Computed values

KSnCl$_3$ (potassium tin trichloride) (space group Pna2$_1$, orthorhombic) by r2SCAN+rVV10 -> net magnetic moment μ 0.00 μ_B/atom
Sc6Hf6Ti4C11 (space group R-3m) by r2SCAN -> compression modulus 147 GPa
ilmenite-type CuVO$_3$ (space group R$\bar{3}$, rhombohedral) by r2SCAN+U -> compression modulus 167 GPa
Li3FeAl2O6 (space group I-42d) by r2SCAN+U -> average volume per atom 10.4 Å3/atom
Sr$_2$Ca(SO$_4$)F$_4$ (space group Pmma, orthorhombic) by HSE06 -> average volume per atom 14.0 Å3/atom
CsSc$_6$Sb$_2$Te$_7$ (space group P$\bar{3}$1m, trigonal) by a learned potential, on slabs that it relaxed and DFT didn't -> ⟨γ⟩_Wulff (MLIP-relaxed slabs, not DFT-relaxed) 0.31 J/m2, Wulff area fraction of the main facet family from slabs relaxed with a machine-learning potential but not with DFT 48 %, flatness of the Wulff polyhedron based on surface slabs relaxed only with a machine-learned force field 2.35, elongation of the Wulff construction from slabs optimized with a machine learning interatomic potential but not with DFT 1, Wulff particle sphericity Ψ (surface slabs relaxed by a machine-learning force field, not DFT) 0.77
Ba$_{24}$IrSb$_7$(BO$_3$)$_8$ (space group P$\bar{3}$m1, trigonal) by HSEsol -> theoretical band gap 1.78 eV
NaHf2Ta4Bi2 (space group Amm2), (001) surface by r2SCAN -> surface energy 0.38 J/m2
alpha-tungsten monoboride by PBEsol -> average volume per atom 10.3 Å3/atom [lab value: volume = 10.27 Å³/atom (diffraction)]
Ge$_9$Sb$_2$ (space group Pmma, orthorhombic) by r2SCAN -> compression modulus 50 GPa
Rb$_5$Li$_4$CuMg$_2$Zn$_3$TeS$_9$ (space group Imm2, orthorhombic), P$_\text{S}$ defect by r2SCAN+rVV10, against HSE06's band edges -> deepest defect energy level (above the VBM or below the CBM, whichever is closer) 0.22 eV, E$_A$ − E$_V$ of the dopant 0.22 eV
K$_2$TiO$_2$(O$_2$) (space group Pbcn, orthorhombic) by HSE06 -> theoretical band gap 4.99 eV
Li$_2$PbHgTe$_4$ (space group I$\bar{4}$2m, tetragonal) by r2SCAN+rVV10 -> mass per unit volume 5.87 g/cc, signed distance to the hull of all other phases (positive above) 127 meV atom⁻¹, atomization energy per atom 2.62 eV atom⁻¹
In7AsP6 (space group Cmc21) by r2SCAN+rVV10 -> compression modulus 69 GPa
(11$\bar{2}$0)-oriented Cs$_9$Pd$_5$C$_5$ surface (space group R$\bar{3}$, rhombohedral) by r2SCAN -> work function 0.98 eV
Cu$_2$MgTe$_2$ (space group R$\bar{3}$m, rhombohedral) by optB86b-vdW -> mass per unit volume 6.12 g/cc, signed distance to the hull of all other phases (positive above) 60 meV atom⁻¹
Ag$_5$Fe$_4$Ga$_3$Se$_{12}$ (space group P1, triclinic) by r2SCAN -> modulus of rigidity (G) 16 GPa, elastic modulus 44 GPa
Y2NiB10 (space group Pbam) by r2SCAN -> net magnetic moment μ 0.00 μ_B/atom
Sc$_3$Ga$_4$Al$_7$ (space group C2/m, monoclinic) by r2SCAN -> average volume per atom 17.2 Å3/atom
Hf$_2$Co$_2$SnTe (space group P$\bar{4}$m2, tetragonal) by r2SCAN+rVV10 -> average volume per atom 18.1 Å3/atom
TaTe$_4$ (tantalum tetratelluride) (space group P4/ncc, tetragonal) by r2SCAN -> average volume per atom 30.4 Å3/atom [lab value: TaTe4 (P4cc): volume = 28.89 Å³/atom (diffraction)]
LiPd$_3$O$_4$ (space group Pmmm, orthorhombic) by r2SCAN -> average volume per atom 11.7 Å3/atom
PbBi$_2$O$_4$ (space group P1, triclinic) by optB86b-vdW -> formation energy -1.26 eV atom⁻¹
Zr$_2$Re$_7$N$_{14}$ (space group Ama2, orthorhombic) by r2SCAN -> compression modulus 232 GPa